optPBE-vdW gives C2H6Cd [P21/c, No. 14] (at 4 GPa) a volume of 8.7 Å³/atom. Measurements on C2H6Cd (P21/c) at ambient pressure find a volume of 11.16 Å³/atom (150 K, diffraction).